According to vdW-DF3-opt2, Ir2LaGeSi (space group I4mm) has a volume per atom of 18.1 Å³/atom. In experiments on BaSi2 (orthorhombic, Pnma), the highest zone-centre phonon is 486 cm⁻¹ (film, Raman microscopy). According to vdW-DF3-opt2, BaSi2 (space group P4332) (+1.5% uniaxial strain along [001]) (remark: without LO-TO splitting) has a maximum zone-center phonon frequency (no LO-TO splitting) of 353 cm⁻¹. According to vdW-DF2, ZnN2F2 (space group C2/m) has an E_f of -1.48 eV atom⁻¹. At the rVV10 level, Br2ICl (space group C2/m) ((001) plane strained biaxially by +1.5%) (remark: doubtful: it relaxed to a cell whose proportions differ from the given one's by over 8%; without LO-TO splitting) shows a maximum zone-center phonon frequency (no LO-TO splitting) of 239 cm⁻¹. At the HSE06 level, CdAs2 (space group I4122) ([110] axis strained uniaxially by -1.5%) shows a volume per atom of 25.2 Å³/atom. According to HSE06, AgNa2RbSO (space group Pmn21) has a computed E_gap of 2.75 eV. At the r²SCAN+SOC level, TlLi2AsBr6 (space group R-3) shows a directionally averaged hole effective mass (harmonic mean) of 0.585 m_e. At the vdW-DF-cx level, La2SbTe (space group R3m) shows a D(E) averaged from about 0.2 eV below to about 0.2 eV above EF of 0.718 states/eV per atom and an average Fermi velocity of 3.014 10⁵ m/s.